Mg2ScPd2 (C2/m), under uniaxial strain of +0.8% in the [001] direction
functional: hybrid DFT (HSE06)
ΔE vs. the undeformed cell: 0.100 meV per atom
applied uniaxial stress (σ > 0 for tension): 0.070 GPa

CdS (P6_3mc), under 1.5 GPa pressure
functional: DFT (PBEsol)
volume: 24.1 A^3/atom
measured: CdS (F-43m) at ambient pressure: volume 24.81 Å³/atom (diffraction)

delafossite YCuO2 (R-3m), under uniaxial strain of +1% in the [11-20] direction
functional: HISS
computed direct band gap: 4.598 eV

Ca2Cd3ZnO6 (C2)
functional: DFT (PBEsol)
volumetric mass density: 4.186 g/cm3
mean NN distance: 2.096 Å
lattice parameter along the a axis: 8.768 Å
b-axis lattice constant: 8.614 Å
c: 6.080 Å
β (conventional cell): 90.71 deg

Zr3C (R-3c)
functional: hybrid DFT (HSE06)
computed E_gap: 0.00 eV

Ni4CdSb (C2/m)
functional: MACE-MPA-0 (machine-learned potential)
minimum optical phonon frequency ω_min at the Γ point (imaginary modes negative): -52.29 cm-1

Sr2GaNbO6 (Fm-3m)
functional: optB88-vdW
ΔEf: -3.05 eV per atom

MnFe2Co3 (P4/mmm)
functional: r2SCAN+rVV10
ΔEf: -0.25 eV per atom

CuCdAlS3 (Cm)
functional: PBEsol+U
computed E_gap: 1.23 eV

CaMgLuWO6 (Cm), in the unit cell of CaMgScWO6
functional: DFT (PBEsol)
minimum optical phonon frequency ω_min at the Γ point (imaginary modes negative): 113.2 cm-1

Zr2SnS6 (C2/m)
functional: SevenNet-l3i5+D3(BJ) (machine-learned potential)
volume: 22.1 A^3/atom

SnPt2Se6 (C2/m)
functional: LMBJ
computed E_gap: 0.68 eV

Ba2SrCaO4 (P2/m)
functional: r2SCAN+D3(BJ)
volume: 18.0 A^3/atom

Tl2CdZnF6 (P4/mmm), under 6 GPa pressure
functional: SCAN+rVV10
volume: 14.5 A^3/atom

KNa4CuO2Se (P4/mmm)
functional: DFT (PBEsol)
volume: 20.6 A^3/atom

Pd4GeSi (P4mm)
functional: DFT (r2SCAN)
volume: 15.0 A^3/atom

BaFeSeO6 (P312)
functional: hybrid DFT (HSE06)
computed E_gap: 3.10 eV

Mg2Sn3S5 (R-3m)
functional: PET-OMat-S (machine-learned potential)
remark: without LO-TO splitting
ω_max(Γ): 328 cm-1

KTaN2 (I-42d)
functional: LAK
computed direct band gap: 3.169 eV
measured: KTaN2 (Pbca): band gap 2.5 eV (powder, diffuse reflectance)

Hg3ZnS3Te (Pm)
functional: SevenNet-0 (machine-learned potential)
volume: 27.7 A^3/atom

ZrNbSi (Ima2), in the unit cell of ZrWSi
functional: hybrid DFT (HSE06)
density of states N(E) averaged over approximately EF ± 0.2 eV: 0.486 states/eV per atom

Na2NiZnO4 (P2/m), under uniaxial strain of +1.2% in the [100] direction
functional: HISS
volume: 9.9 A^3/atom

Sc3PdNi2 (P4/mmm)
functional: vdW-DF3-opt2
density of states N(E) averaged over approximately EF ± 0.2 eV: 0.615 states/eV per atom

CsRbH2S2 (Pm)
functional: DD-PBE0
computed E_gap: 5.82 eV